Calculated properties

Task: estimate the DFT (PBE) result for ordered PbS₀.₅Se₀.₅ (R3̄m).
Answer: shear modulus (VRH average) 28.49 GPa, aggregate Young's modulus Y (VRH) 71.75 GPa, elastic stiffness constant C11 85.50 GPa, elastic stiffness constant C12 26.34 GPa and elastic stiffness constant C13 37.22 GPa

Task: estimate the MACE-MPA-0 (machine-learned potential) result for LiInTe₂ (lithium indium telluride) (Fd3̄m).
Answer: shear modulus (VRH average) 17.12 GPa, aggregate Young's modulus Y (VRH) 43.26 GPa, highest Gamma-point phonon wavenumber of the calculated cell 178.9 cm^-1, energy relative to the R3̄m ordering -3.118 meV per atom, ν_VRH 0.264 and isotropic aggregate V_P 3.063 km s⁻¹

Q: What does SevenNet-0 (machine-learned potential) give for diaspore-type HScO₂?
A: The shear modulus (VRH average) is 53.51 GPa, the aggregate Young's modulus Y (VRH) is 135.2 GPa, the ν_VRH is 0.263, the isotropic aggregate V_P is 7.208 km s⁻¹, the transverse elastic wave velocity in the polycrystal is 4.087 km s⁻¹ and the elastic Debye temperature θ_D is 625.8 K.

Task: estimate the r2SCAN+D3(BJ) result for wurtzite CdS (P63mc).
Answer: shear modulus (VRH average) 16.34 GPa, aggregate Young's modulus Y (VRH) 45.15 GPa, elastic stiffness constant C11 86.49 GPa, elastic stiffness constant C12 55.38 GPa, elastic stiffness constant C13 47.89 GPa and elastic stiffness constant C33 95.51 GPa
Measurements on it find a shear modulus of 15 GPa, a Young's modulus of 45 GPa, a C11 of 90.7 GPa, a C12 of 52.12 GPa (hexagonal, single crystal), a C13 of 46.16 GPa (hexagonal, single crystal, 298 K) and a C33 of 93.6 GPa.